PBE gives ordered Ta0.5Nb0.5N in P-6m2 (remark: without LO-TO splitting) a maximum zone-center phonon frequency (no LO-TO splitting) of 602 cm-1.
HSEsol gives Cu substituting for Mg (Cu_Mg) (4-fold site) in Mg2Hf3O8 in P63mc (1-in-4 replacement) (remark: doubtful) a M_tot per cell of 1 μ_B and a largest single-site spin moment (m_max) of 0.799 μ_B.
PBE gives a HfMoAs4(0 1 0) slab in Cm (10.1-Å-thick slab) (remark: doubtful: it includes the strain energy of another functional's geometry) a surface energy per unit area of 1.39 J m-2.
HSE06@PBE gives the (10-10) surface of wurtzite AlSb in P63mc (3.8 Å film) a calculated E_gap of 2.48 eV. As measured, bulk AlSb (sphalerite, F-43m) has a band gap of 1.58 eV (300 K, indirect).
SCAN gives ScTaAlGaSi2 in C2 a DOS near EF (about ±0.4 eV) of 0.596 states/eV per atom.
PBE gives a wurtzite GaN(10-10) slab (8.4-Å-thick slab) a surface energy per unit area of 1.53 J m-2.
r2SCAN+D3(BJ) gives a two-dimensional crystal of β-InSe (2L) a calculated E_gap of 1.44 eV. In experiments on bulk InSe (P63/mmc), the band gap is 1.34 eV (single crystal, 17 K, optical absorption edge).
PBEsol gives Bi substituting for Si (Bi_Si) in PbSiS3 in R3c (12.5% Bi doping) a calculated widest DOS gap near the Fermi level EF of 1.402 eV and a calculated occupied-unoccupied gap of 0.000 eV.